formula; space group; system; functional; remark; result; experiment
Ba₆NiCu; P3̄1c, #163; -; PET-OMat-S (machine-learned potential); -; bulk modulus K 12 GPa; -
As5SbS4Te5; P3m1; -; GAM; doubtful: it includes the strain energy of another functional's geometry; enthalpy of formation 0.22 eV atom⁻¹; -
C₃₄H₁₆; P2₁/c, #14; -; HSE06+D3; -; mean atomic volume 9.3 A^3/atom; volume 9.23 Å³/atom (100 K, diffraction)
C6H10O3; P32; at 4 GPa; r²SCAN+D3(BJ); -; calculated bandgap energy 4.88 eV; -
CaB6; Pm-3m; -; r²SCAN; -; "longitudinal acoustic velocity (polycrystalline average) 10.62 km s⁻¹; transverse elastic wave velocity in the polycrystal 6.115 km s⁻¹; θ_D^el 934.8 K"; Debye temperature 700 K (diffraction, x-ray)
KRuF2Cl2; P4/mmm; -; HSE; -; largest atomic spin magnetic moment 0.904 μ_B; -
Cr2VNb2N5; P-1; P-1 order; MACE-MPA-0 (machine-learned potential); -; enthalpy of formation -0.76 eV atom⁻¹; -
VCrB₄; Pmma, #51; cell parameters taken from VWB₄; r²SCAN; -; "mean distance to the closest neighbouring atom 1.937 Å; mean distance between the chromium site and the 12 closest atoms 2.346 Å"; -